Within r2SCAN+rVV10, the ZrN(110) (rock salt structure)–Ni(111) interface is found to have a work of separation of 3.52 J/m², a work of adhesion (at most twice the metal's surface energy) of 3.52 J/m², a contact angle of 64.9 degrees and a spacing of 2.07 Å. the Pm-3m CsHgF3(100)/Fm-3m Mg2Sn(110) interface, coincidence cell 2 was studied in r2SCAN+rVV10 with HSE06 band edges, where its valence offset (film less substrate) equals -2.20 eV and its conduction offset (film less substrate) equals 0.0873 eV. Within r²SCAN, the Mn3FeSi4(0001) surface [R3] is found to have a surface energy of 2.06 J/m2. a Ni2Si contact to GaSb(110) was studied in r²SCAN, where its interface energy equals 0.995 J/m². Within r2SCAN+rVV10, Immm Sr2PdO3(001) on R3m BaTiO3(11-20) is found to have a work of separation of 0.755 J/m², a shortest distance across of 2.42 Å and an interface dipole of -1.00 eV. Within r2SCAN+rVV10, P4/mmm MnAl(001) deposited on Fm-3m HfN(100) is found to have a work of separation of 2.10 J/m², a shortest distance across of 2.27 Å and a contact potential of 1.66 eV. Within r2SCAN+rVV10, Fm-3m Au(111) deposited on P2/c GdTaO4(010) is found to have a shortest distance across of 2.50 Å and an interface dipole of 0.523 eV. R-3m CdCN2(01-12) on F-43m YNiSb(110) was studied in r2SCAN+rVV10 with HSE06 band edges, where its valence offset (film less substrate) equals -2.06 eV and its conduction offset (film less substrate) equals 1.14 eV. Fm-3m Pd(100) deposited on Pm-3m BaZrO3(100) was studied in r2SCAN+rVV10, where its shortest distance across equals 2.17 Å and its interface dipole equals 1.16 eV. Within r2SCAN+rVV10 with HSE06 band edges, the Fm-3m LaN(100)/R-3c Al2O3(11-23) interface is found to have a valence offset (film less substrate) of 3.69 eV and a conduction offset (film less substrate) of -3.87 eV. a vertical PtSeS/WSSe heterostructure of monolayers was studied in HSE06 with r2SCAN's spin-orbit shift, where its computed lower sheet's gap equals 1.90 eV and its computed upper sheet's gap equals 2.11 eV. CaCd(CO3)2 [R-3] was studied in r²SCAN, where its volume equals 11.9 Å³/atom. Within r2SCAN+rVV10, Rh(001) on MgO(001) (rock salt structure) (remark: this method failed a lab check: a work of adhesion's change between two substrates) is found to have a work of separation of 1.11 J/m², a work of adhesion (at most twice the metal's surface energy) of 1.11 J/m² and a contact angle of 130 degrees. Im-3m Na(110) deposited on Cmcm LaRh(010) was studied in r2SCAN+rVV10, where its work of separation equals 0.671 J/m², its shortest distance across equals 3.14 Å and its contact potential equals 0.0643 eV. Within r²SCAN, NaNiSbO4 [P2/c] is found to have a magnetic moment of 0.00 μB/atom. P-421c Pd4Se(110) on P4/mmm TiAl(101), fit 4 was studied in r2SCAN+rVV10, where its work of separation equals 4.76 J/m², its shortest distance across equals 2.49 Å and its contact potential equals 0.308 eV. the β-AlIn0.25Ga0.75O3/β-Ga2O3 heterojunction on β-AlIn0.25Ga0.75O3(010) was studied in a dielectric-dependent hybrid with spin–orbit coupling, where its electron barrier from the first layer into the second equals -0.622 eV, its computed first layer's gap equals 5.80 eV and its computed second layer's gap equals 5.11 eV. Within r²SCAN, FeGe [P4/mmm] is found to have a volume of 12.6 Å³/atom. In experiments on FeGe (P213), the volume is 12.89 Å³/atom (diffraction). Within r2SCAN+rVV10, I4/mcm Mo5Si3(110) on Fm-3m BaF2(110) is found to have a shortest distance across of 2.08 Å and an interface dipole of 2.20 eV. Within r²SCAN, Hf2Te [P63/mmc] is found to have a mass that the first step takes up as Mg of 5.0 %. Within r2SCAN+rVV10 with HSE06 band edges, F-43m ZnS(111)A on P63/m Sr3GaN3(0001) is found to have a valence offset (film less substrate) of 0.320 eV and a conduction offset (film less substrate) of 2.30 eV. a vertical YOBr/GeI2 heterostructure of monolayers was studied in r2SCAN+rVV10, where its binding energy equals 9.88 meV/Å², its spacing equals 3.67 Å and its interface dipole equals -0.0264 eV. Within r2SCAN+rVV10 with HSE06 band edges, the Pnma Ca2GeO4(010)/P21 HfZrO4(10-2) [ferroelectric hafnia (210)] interface is found to have a valence offset (film less substrate) of 0.0903 eV and a conduction offset (film less substrate) of -0.177 eV. Fm-3m Ag(111) deposited on P21/c La2SiO5(100) was studied in r2SCAN+rVV10, where its shortest distance across equals 2.42 Å and its interface dipole equals 1.81 eV. the Cmcm KCuO2(010)/Fm-3m NaBr(100) interface was studied in r2SCAN+rVV10 with HSE06 band edges, where its valence offset (film less substrate) equals 2.24 eV and its conduction offset (film less substrate) equals -0.155 eV. Within r2SCAN+rVV10 with HSE06 band edges, the P6/mmm SrPd5(10-10)/I-42m Cu2ZnSiTe4(001) interface (remark: this method failed a lab check: a barrier's change between two metals on one substrate) is found to have an electron barrier of 0.632 eV and a hole barrier of 0.246 eV. Within r2SCAN with HSE06 band edges, a-SiO2 with an Ir3Cr overlayer (remark: a learned potential made the glass; doubtful) is found to have a hole barrier of 4.59 eV. Within r²SCAN, Gd on SiGe(001) is found to have an interface energy of -2.63 J/m². the GaAs0.6875Sb0.3125/In0.8125Al0.1875As heterojunction on InP(001) was studied in HSE06 with spin–orbit coupling, where its electron barrier from the first layer into the second equals -0.226 eV, its hole barrier from the first layer into the second equals 0.349 eV, its computed first layer's gap equals 0.628 eV and its computed second layer's gap equals 0.751 eV. Fm-3m Au(110) deposited on Fm-3m MnO(100) was studied in r2SCAN+rVV10, where its shortest distance across equals 2.67 Å and its interface dipole equals 1.64 eV. the Fm-3m Au(111)/Fm-3m CaO(100) interface was studied in r2SCAN+rVV10 with HSE06 band edges (remark: this method failed a lab check: a barrier's change between two metals on one substrate), where its electron barrier equals 3.86 eV and its hole barrier equals 1.45 eV. Within r2SCAN+rVV10, Pm-3m NbIr3(100) on R-3m RbLaS2(10-14) is found to have a shortest distance across of 2.45 Å and an interface dipole of 2.58 eV.